BaAgNiF6 in No. 5 | GW (G0W0 from r2SCAN) (remark: A quasiparticle's weight comes out beyond what a band edge can have, so the gap is doubtful) | computed least direct gap: 1.34 eV | quasiparticle weight at valence top: 0.35 | quasiparticle weight at conduction bottom: 0.48
RbAgHgCl4 in P21/m | r2SCAN+rVV10 | field gradient Vzz (Hg): -27.0 ×10²¹ V/m² | field gradient's asymmetry (Hg): 0.83 | quadrupole coupling size (Hg): 253 MHz | highest NQR line (Hg): 140 MHz
CuNbO3 in No. 12 | GW (G0W0 from r2SCAN) | computed least direct gap: 2.31 eV | quasiparticle weight at valence top: 0.66 | quasiparticle weight at conduction bottom: 0.75 | computed band gap with spin-orbit coupling: 2.28 eV | computed least direct gap with spin-orbit coupling: 2.30 eV; vs experiment: smallest direct gap 2.09 eV (powder, diffuse reflectance), optical gap 2.0 eV (at an unstated temperature)
Y2IrSn4 in No. 38 | r2SCAN meta-GGA | field gradient Vzz (Ir): 4.34 ×10²¹ V/m² | field gradient's asymmetry (Ir): 0.65 | quadrupole coupling size (Ir): 85.6 MHz | highest NQR line (Ir): 45.7 MHz
Zr3Ti2Co3 in No. 63 | r2SCAN + spin-orbit coupling | orbital moments (spins along c, Ti): 0.001 μB
GaN/In0.375Al0.625N on GaN(0001) | HSE06 + spin-orbit coupling (remark: the electron barrier from the first layer into the second missed its lab check) | electron barrier from the first layer into the second: -0.446 eV | computed second layer's gap: 2.882 eV
La5Ni2Al in No. 140 | r2SCAN meta-GGA | field gradient Vzz (Ni): -4.96 ×10²¹ V/m² | field gradient's asymmetry (Ni): 0.10 | quadrupole coupling size (Ni): 19.4 MHz | highest NQR line (Ni): 9.73 MHz | field gradient Vzz (Al): -0.62 ×10²¹ V/m² | field gradient's asymmetry (Al): 0.00
Sb2Se3 in C2/m, holes | r2SCAN + spin-orbit coupling (remark: The undoped crystal's own electrons and holes change the coefficient by 10 μV/K or more up to 10¹⁸ per cm³ at 600 K and up to 10¹⁹ at 900 K, and the second set's often at heavier doping and lower temperature too. Those values, of which some even have their sign reversed, hang on the gap, and on giving electrons and holes the same relaxation time. r2SCAN usually makes a gap too narrow. HSE06 gives these bands a gap of 0.75 eV) | highest power factor over relaxation time (with a coefficient of at least 100 microvolt per K, 300 K): 17 ×10¹⁰ W/(m K² s)
Mg2HgCdS4 in I-42m | r2SCAN meta-GGA | quadrupole coupling size (Hg): 24.0 MHz | highest NQR line (Hg): 12.0 MHz
Rb3Ag2CuCl8 in C2/m | r2SCAN+U+rVV10 | electrons per atom (filled shells, Cl 3p): 5.6 | band centre from the valence band top (filled shells, Cl 3p): -2.00 eV
hexagonal GeSb2Te4 in No. 166 | r2SCAN+rVV10 | field gradient Vzz (Sb): 0.48 ×10²¹ V/m² | field gradient's asymmetry (Sb): 0.00
Ba2MnHfO6 in No. 225 | r2SCAN + spin-orbit coupling | orbital moments (spins along [1 1 −1], Mn): -0.020 μB | orbital moments (spins along [1 −1 0], Mn): -0.020 μB
AgAuZn3 in Pnma, 197Au Mössbauer spectrum | r2SCAN meta-GGA | quadrupole splitting (Au): 0.64 mm/s | field gradient Vzz (Au): 5.53 ×10²¹ V/m² | field gradient's asymmetry (Au): 0.72
CaHfTi2O7 in P-1, Co on Hf's site, site 2i at 0.5 0.76 0.97, in the growth that favours it most | r2SCAN with HSE06 band edges (remark: further charges may be stable) | formation energy with Fermi level in mid gap: 1.42 eV
Sc3Ir2Ag in P4/mmm | r2SCAN meta-GGA | field gradient Vzz (Ir): 1.44 ×10²¹ V/m² | field gradient's asymmetry (Ir): 0.00 | quadrupole coupling size (Ir): 28.4 MHz | highest NQR line (Ir): 14.2 MHz
Ge3As2Se6 in No. 166, electrons in the conduction band | r2SCAN + spin-orbit coupling (remark: The undoped crystal's own electrons and holes change the coefficient by 10 μV/K or more up to 10¹⁹ per cm³ at 600 K and up to 10²⁰ at 900 K, and the second set's often at heavier doping and lower temperature too. Those values, of which some even have their sign reversed, hang on the gap, and on giving electrons and holes the same relaxation time. r2SCAN usually makes a gap too narrow. HSE06 gives these bands a gap of 0.54 eV) | highest power factor over relaxation time (with a coefficient of at least 100 microvolt per K, 300 K): 13 ×10¹⁰ W/(m K² s) | highest power factor over relaxation time (with a coefficient of at least 100 microvolt per K, 600 K): 21 ×10¹⁰ W/(m K² s)